1. rhombohedral BiAlO3 in R3c, Ag substituting for Al, 1 in 8: HSE06 hybrid DFT calculated widest gap near the Fermi level 2.027 eV, calculated gap between filled and empty levels 2.024 eV, net spin moment of the cell 2 μB, largest spin moment on one atom 0.873 μB
2. LaSF (lanthanum fluorosulfide) in No. 194: DD-r2SCANH calculated widest gap near the Fermi level 3.318 eV, calculated gap between filled and empty levels 3.318 eV; vs lab value: LaSF (P4/nmm): band gap = 2.8 eV (optical absorption edge)
3. TeSeO4 in Cc: revTPSS calculated widest gap near the Fermi level 3.211 eV, calculated gap between filled and empty levels 3.211 eV
4. CdI2-type silicon disulfide: DD-r2SCANH calculated widest gap near the Fermi level 2.611 eV, calculated gap between filled and empty levels 2.611 eV
5. ordered Cd₀.₅Hg₀.₅S₀.₂₅Se₀.₇₅ in No. 6, Br_S center, 1 of 4 replaced: HSE06 hybrid DFT calculated widest gap near the Fermi level 0.474 eV, calculated gap between filled and empty levels 0.000 eV
6. Zn₆STe₅ in No. 6: DFT (PBEsol) calculated widest gap near the Fermi level 0.764 eV, calculated gap between filled and empty levels 0.764 eV
7. sinoite (disilicon dinitride oxide), Au_Si center, 1 of 16 replaced: HSE06 hybrid DFT calculated widest gap near the Fermi level 3.627 eV, calculated gap between filled and empty levels 1.683 eV, net spin moment of the cell 1 μB, largest spin moment on one atom 0.296 μB
8. Ba3Cr2S6 in R-3c, neutral Cr vacancy (site 2 of 2), 44-atom cell: HSE06 hybrid DFT (remark: not the ground state) calculated widest gap near the Fermi level 1.584 eV, net spin moment of the cell 18 μB, largest spin moment on one atom 3.035 μB
9. SrLa₂RuO₆ in No. 148: N12-SX calculated widest gap near the Fermi level 1.975 eV, calculated gap between filled and empty levels 1.975 eV, largest spin moment on one atom 1.587 μB
10. ordered In₀.₄Al₀.₆Sb in No. 119, Al_Sb× center (site 1 of 3), 30-atom supercell: r2SCAN meta-GGA calculated widest gap near the Fermi level 0.986 eV, calculated gap between filled and empty levels 0.000 eV
11. HfPtSe₂Te₂, two-dimensional (2D) nanosheet: HSE06 hybrid DFT calculated widest gap near the Fermi level 0.759 eV, calculated gap between filled and empty levels 0.759 eV
12. ScAsO₃ in No. 160, Neᵢ× center, 35-atom supercell: DFT (PBEsol) calculated widest gap near the Fermi level 4.020 eV, calculated gap between filled and empty levels 4.020 eV
13. RbIrPoO₆ in No. 149, Poᵢ× center, 27-atom supercell: HSE06 hybrid DFT calculated widest gap near the Fermi level 0.799 eV, calculated gap between filled and empty levels 0.799 eV, net spin moment of the cell 2 μB, largest spin moment on one atom 0.561 μB
14. Al6C3N2 in R-3m, Sn substituting for Al (next to 1 C and 3 N), 1 in 24: HSEsol calculated widest gap near the Fermi level 0.687 eV, calculated gap between filled and empty levels 0.000 eV
15. TlHgAsS₃ in No. 64: HSE06 hybrid DFT calculated widest gap near the Fermi level 2.134 eV, calculated gap between filled and empty levels 2.134 eV
16. Y₃SbO₇ in No. 63, Si_Sb center, 1 of 4 replaced: HSE06 hybrid DFT calculated widest gap near the Fermi level 3.054 eV, calculated gap between filled and empty levels 2.104 eV, net spin moment of the cell 1 μB, largest spin moment on one atom 0.437 μB